DFT results

Within TM, Ti₃C₂O in C2/m, monoclinic (remark: doubtful: it includes the strain energy of another functional's geometry) is found to have a formation energy from the elements of -1.61 eV/atom.
Within WC, Nb₃CrC₃ in R3m, rhombohedral (remark: doubtful: it includes the strain energy of another functional's geometry) is found to have a formation energy from the elements of -0.53 eV/atom.
Within r2SCAN+D3(BJ), TaNbS in P4mm is found to have a formation energy from the elements of -0.79 eV/atom.
Within rev-vdW-DF2, NbGaF₃ in Pm3̄m, cubic (remark: doubtful: it includes the strain energy of another functional's geometry) is found to have a formation energy from the elements of -1.71 eV/atom.
Within SevenNet-l3i5 (machine-learned potential), W2Mo2SeTe7 in P3m1 (remark: doubtful: it includes the strain energy of another functional's geometry) is found to have a formation energy from the elements of -0.24 eV/atom.
Ru₂PdNiSiGe₃ in P1, triclinic (P1-ordered, unlike-pair fraction 50%) was studied in HSE06 hybrid DFT (remark: doubtful: it includes the strain energy of another functional's geometry), where its formation energy from the elements equals -0.49 eV/atom.
CaSbO₃ in C2/m, monoclinic was studied in SevenNet-l3i5 (machine-learned potential), where its formation energy from the elements equals -2.02 eV/atom.
When AsS (C2/c) is measured, the formation enthalpy is -33.6 kJ/mol, or -0.174 eV per atom (at 298 K, by fluorine bomb calorimetry). AsS (arsenic monosulfide) in C2/c, monoclinic was studied in PET-OMat-S (machine-learned potential) (remark: doubtful: it includes the strain energy of another functional's geometry), where its formation energy from the elements equals -0.10 eV/atom.
Ag2MgSnSTe3 in Cc was studied in DFT (PBEsol), where its formation energy from the elements equals -0.32 eV/atom.
Li₄FeAs₂ in Immm, orthorhombic was studied in SOGGA (remark: doubtful: it includes the strain energy of another functional's geometry), where its formation energy from the elements equals -0.11 eV/atom.
ordered Hg₀.₅Zn₀.₅Se₀.₈₇₅Te₀.₁₂₅ in P3m1, trigonal was studied in vdW-DF3-opt1 (remark: doubtful: it includes the strain energy of another functional's geometry), where its formation energy from the elements equals -0.34 eV/atom.
Within DFT-LDA, TaSn₂ in P6₂22, hexagonal (remark: doubtful: it includes the strain energy of another functional's geometry) is found to have a formation energy from the elements of 0.01 eV/atom.
WReTe₄ in Cmm2, orthorhombic was studied in DFT-LDA (remark: doubtful: it includes the strain energy of another functional's geometry), where its formation energy from the elements equals 0.03 eV/atom.
Hf₂CN in Pmm2, orthorhombic was studied in r2SCAN meta-GGA, where its formation energy from the elements equals -1.66 eV/atom.
ordered HgSe₀.₅Te₀.₅ in I4̄2m, tetragonal was studied in DFT (PBEsol), where its formation energy from the elements equals -0.17 eV/atom.
Within r2SCAN meta-GGA, In2AlP2As in P3m1 is found to have a formation energy from the elements of -0.45 eV/atom.
WMo2Pt in Amm2 was studied in HSE06 hybrid DFT (remark: doubtful: it includes the strain energy of another functional's geometry), where its formation energy from the elements equals -0.02 eV/atom.
YScAu₂Pb₂ in P3m1, trigonal was studied in rev-vdW-DF2, where its formation energy from the elements equals -0.55 eV/atom.
ordered TiSe₂.₅S₀.₅ in Pm, monoclinic was studied in r2SCAN+rVV10 (remark: doubtful: it includes the strain energy of another functional's geometry), where its formation energy from the elements equals -1.00 eV/atom.
SnHfSSe3 in Pm was studied in rev-vdW-DF2, where its formation energy from the elements equals -0.88 eV/atom.
Ru₄NiGe₅ in C2/m, monoclinic was studied in DFT-LDA (remark: doubtful: it includes the strain energy of another functional's geometry), where its formation energy from the elements equals -0.19 eV/atom.
Within MS2, HfCuSiP in P4/nmm, tetragonal (remark: doubtful: it includes the strain energy of another functional's geometry) is found to have a formation energy from the elements of -0.62 eV/atom.
Within GAM, NbMoSe₄ in Pmmn, orthorhombic (remark: doubtful: it includes the strain energy of another functional's geometry) is found to have a formation energy from the elements of -0.32 eV/atom.
Within PET-OMat-S (machine-learned potential), WV₃S₄Se₂Te₂ in P3m1, trigonal (remark: doubtful: it includes the strain energy of another functional's geometry) is found to have a formation energy from the elements of -0.63 eV/atom.